{"compound": "Cu2ScLuO2Se2", "space_group": "P4mm", "method": "HSE06", "calculated band gap [eV]": 2.2}
{"compound": "Y-Ru-Ag compound Y4RuAg3", "space_group": "P4/mmm", "method": "HSE06", "calculated band gap [eV]": 0.0}
{"compound": "Ir-Sn compound IrSn2", "space_group": "P4_2/mnm", "method": "HSE06", "calculated band gap [eV]": 0.0, "experiment": "IrSn2 (Fm-3m): band gap 0 eV (a metal, no gap)"}
{"compound": "sodium gold copper selenide (Na2AuCuSe2)", "space_group": "C2/m", "method": "TASK", "calculated band gap [eV]": 1.6}
{"compound": "ZnSr2PAs", "space_group": "Cmc2_1", "method": "HSEsol", "calculated band gap [eV]": 1.2}
{"compound": "Cd2MgHg2ZnS6", "space_group": "Cm", "system": "-3% biaxial strain in the (001) plane, other dimensions held", "method": "DD-RSH-CAM", "calculated band gap [eV]": 2.4}
{"compound": "Zr-Ti-Zn compound Zr4TiZn", "space_group": "P4/mmm", "method": "LDA", "calculated band gap [eV]": 0.0}
{"compound": "Ba2As2O7", "space_group": "Imma", "method": "HSE06", "calculated band gap [eV]": 2.0}
{"compound": "Mo-Ru compound Mo3Ru", "space_group": "P4/mmm", "method": "LDA (VWN)", "calculated band gap [eV]": 0.0, "experiment": "Mo3Ru (A15, Pm-3n): band gap 0 eV (a metal, no gap)"}
{"compound": "TiS2Br2", "space_group": "C2/m", "method": "PBEsol+DMFT", "calculated band gap [eV]": 1.1}
{"compound": "strontium indium iodide (SrIn2I4)", "space_group": "C2/m", "system": "-0.8% isotropic strain within the (010) plane", "method": "r²SCAN50", "calculated band gap [eV]": 4.8}
{"compound": "Ba2CuAl2", "space_group": "R-3m", "method": "HSE12", "calculated band gap [eV]": 0.0}
{"compound": "Pb5C2Ge3", "space_group": "R3m", "system": "at 4 gigapascals", "method": "HSE06", "calculated band gap [eV]": 0.0}
{"compound": "titanium tin selenide (Ti2SnSe6)", "space_group": "P-3m1", "method": "LDA (VWN)", "calculated band gap [eV]": 0.0}
{"compound": "half-Heusler PtTiGe", "space_group": "F-43m", "system": "under uniaxial strain of -1% in the [001] direction", "method": "DSH", "calculated band gap [eV]": 1.3}
{"compound": "RbSbO2", "space_group": "C2/c", "method": "WC", "calculated band gap [eV]": 2.2}
{"compound": "palladium copper antimonide (PdCu4Sb)", "space_group": "F-43m", "system": "at 12 gigapascals", "method": "LDA", "calculated band gap [eV]": 0.0}
{"compound": "strontium copper oxide (Sr2CuO3)", "space_group": "Immm", "system": "+2% isotropic strain within the (010) plane", "method": "PBEsol", "calculated band gap [eV]": 0.0, "experiment": "unstrained Sr2CuO3 (single-chain cuprate, Immm): band gap 1.5 eV"}
{"compound": "In2TiO5", "space_group": "Cmcm", "method": "vdW-DF3-opt1", "calculated band gap [eV]": 2.6}
{"compound": "magnesium zinc selenide (Mg4ZnSe5)", "space_group": "R-3m", "method": "HSE06", "calculated band gap [eV]": 1.8}
{"compound": "Ti-Fe compound Ti5Fe", "space_group": "P4/mmm", "method": "HSE06", "calculated band gap [eV]": 0.0}
{"compound": "calcium gold silicide (CaAuSi3)", "space_group": "I4mm", "method": "N12", "calculated band gap [eV]": 0.0}
{"compound": "Bi2Sb4O8S", "space_group": "P-1", "method": "HSE06", "calculated band gap [eV]": 2.4}
{"compound": "γ-MoC", "space_group": "P-6m2", "system": "+1% biaxial strain in the (10-10) plane", "method": "PBEsol", "calculated band gap [eV]": 0.0, "experiment": "unstrained MoC (NaCl type, Fm-3m): band gap 0 eV (a metal, no gap)"}
{"compound": "ZnHgSeS", "space_group": "Cc", "system": "under uniaxial strain of -1.2% in the [010] direction", "method": "PBEsol", "calculated band gap [eV]": 0.3}
{"compound": "Ir4P4Te3S", "space_group": "R3", "method": "r²SCAN0", "calculated band gap [eV]": 2.5}
{"compound": "PbCd2STe2", "space_group": "P3m1", "method": "HSE06", "calculated band gap [eV]": 1.0}
{"compound": "strontium magnesium tin nitride (SrMg3SnN4)", "space_group": "Cm", "system": "+2.25% isotropic strain within the (001) plane", "method": "evGW@r²SCAN", "calculated band gap [eV]": 2.5}
{"compound": "chalcopyrite CuBSe2", "space_group": "I-42d", "system": "+1.5% isotropic strain within the (001) plane", "method": "HSE06", "calculated band gap [eV]": 2.3}
{"compound": "V-Ga compound VGa", "space_group": "Cmcm", "method": "HSE06", "calculated band gap [eV]": 0.0, "experiment": "VGa (phase not stated): band gap 0 eV (a metal, no gap)"}
{"compound": "Hf-Au-Co-Zn compound HfAuCoZn", "space_group": "F-43m", "method": "HSE06", "remark": "not the ground state", "calculated band gap [eV]": 0.0}
{"compound": "Hf2ZrC2N", "space_group": "I4mm", "method": "HISS+SOC", "calculated band gap [eV]": 0.0}